{"formula": "orthorhombic YCrO₃", "case": "strained +1.2% in shear between [100] and [001]", "xc": "MACE-MPA-0 (machine-learned potential)", "remark": "not the ground state", "elastic strain energy [meV atom⁻¹]": 0.506, "stress in shear [GPa]": 1.180}
{"formula": "YLuTa2O8", "sg": "P2", "case": "-2.4% biaxial strain in the (010) plane", "xc": "SCAN", "electron band mass [m_e]": 1.74}
{"formula": "AgHgAsS3", "sg": "Cc", "case": "-4.5% biaxial strain in the (001) plane, other dimensions held", "xc": "HSE06@PBE", "theoretical E_g^dir [eV]": 2.136, "measured": "unstrained AgHgAsS3 (Cc): band gap = 1.9 eV (powder)"}
{"formula": "tetragonal SnP", "case": "-1% (001) biaxial strain", "xc": "PBE", "N(E) within ~0.2 eV of E_F [states/eV per atom]": 0.250, "mean carrier speed at the Fermi energy [10⁵ m/s]": 13.34, "elastic strain energy [meV atom⁻¹]": 2.683, "mean in-plane stress (negative in compression) [GPa]": -1.877}